Simulation summary

Task: estimate the hybrid DFT (HSE06) result for the (001) surface of Ba2TiO4 [I4/mmm] (20.2 Å film).
Answer: computed direct gap E<sub>g</sub>,dir 3.273 eV

As measured, BN (hexagonal (layered), P63/mmc) has a smallest direct gap of 6.42 eV (film, 300 K, photocurrent excitation spectroscopy).
Task: estimate the LDA (VWN) result for a free-standing 2D crystal of rhombohedral boron nitride (N = 5 layers).
Answer: computed direct gap E<sub>g</sub>,dir 3.936 eV